Simulation summary

HSEsol run on NiAlGe in F-43m, +2.4% strain along the [110] axis, no transverse cell relaxation finished: computed band gap = 0.00 eV
HSE12s run on ScAu2Ga4 in R-3m finished: computed band gap = 0.00 eV
SCAN run on V3MoSe2Te6 in P3m1, constrained to the W3MoSe2Te6 lattice finished: computed band gap = 0.00 eV
HSE06 run on HfTi2AlC4 in Pmmm finished: computed band gap = 0.00 eV
HSE06 run on Hg3ZnSe4 in Amm2, pressure: 2 GPa finished: computed band gap = 0.37 eV
HSE06 run on chalcopyrite AgAlS2 finished: computed band gap = 3.17 eV; vs experiment: band gap = 3.13 eV (chalcopyrite)
mTASK run on CaIn2O4 in Cmcm, +1.5% biaxial strain parallel to (100) finished: computed band gap = 3.19 eV; vs experiment: unstrained CaIn2O4 (orthorhombic, Pnma): band gap = 3.88 eV (powder, diffuse reflectance)
HISS+SOC run on BeZnBr4 in I222 finished: computed band gap = 5.78 eV
r2SCAN run on In2GaAs3 in Cmc21 finished: computed band gap = 0.23 eV
LDA run on VWCN in P3m1 finished: computed band gap = 0.00 eV
N12-SX run on Mo3Se4TeS in Cm finished: computed band gap = 0.68 eV
HSE06 run on K2AcScSe4 in P2/m, constrained to the K2AcYSe4 lattice finished: computed band gap = 2.75 eV
PBEsol run on columbite TiO2, -1% biaxial strain parallel to (001) finished: computed band gap = 2.64 eV; vs experiment: TiO2 (Pbcn): band gap = 3.18 eV (powder, nanostructure, valence-loss EELS and UV-VIS diffuse reflectance)
HISS run on TiW2Mo2C5 in P3m1 finished: computed band gap = 0.00 eV
HSE06 run on BeZn2O3 in Imm2 finished: computed band gap = 3.57 eV
LDA run on LiCuSc2Se4 in I-42m finished: computed band gap = 1.53 eV